According to RPBE+D3, monoclinic As2Te3 (arsenic telluride) [C2/m, No. 12] has a mean atomic volume of 30 Å3/atom. Measurements on it find a volume of 28.45 Å³/atom (diffraction).
At the PBE+U level, Rb2NaNiF6 [Fm-3m] shows a mean atomic volume of 16 Å3/atom.
At the DFT-r2SCAN level, orthorhombic zirconium ruthenium phosphide shows a mean atomic volume of 15 Å3/atom.
According to DFT-r2SCAN, 2H-silicon carbide [P6_3mc, No. 186] has a mean atomic volume of 10 Å3/atom. Measurements on it find a volume of 10.34 Å³/atom (diffraction).
According to PET-MAD-S 1.6 (machine-learned potential), hexagonal Ag3Sb [P-6m2, No. 187] (+1% (0001) biaxial strain) has a mean atomic volume of 20 Å3/atom. When unstrained Ag3Sb (Pmm2) is measured, the volume is 18.93 Å³/atom (diffraction).
According to PBE+U, tetragonal Cs4K2Fe2O5 [P4_2/mnm, No. 136] has a mean atomic volume of 26 Å3/atom.
According to RPBE, B2 cobalt aluminide (+2% uniaxial strain parallel to [111]) has a mean atomic volume of 12 Å3/atom.
At the optB86b-vdW level, cubic Li2IrIn [F-43m, No. 216] shows a mean atomic volume of 16 Å3/atom. Measurements on Li2IrIn (Fm-3m) find a volume of 17.01 Å³/atom (diffraction).
According to DFT-PBE, monoclinic Au2BiAsO8 [C2, No. 5] has a mean atomic volume of 17 Å3/atom.
At the PET-OMat-S (machine-learned potential) level, cubic KLaSnNbO6 [F-43m, No. 216] (external pressure of 2.5 GPa) shows a mean atomic volume of 14 Å3/atom.
At the PBE+D3(BJ) level, monoclinic HfSnS2Se2 [Pm, No. 6] shows a mean atomic volume of 24 Å3/atom.
At the PET-OMAD-S (machine-learned potential) level, MoWO6 [P4mm] shows a mean atomic volume of 14 Å3/atom.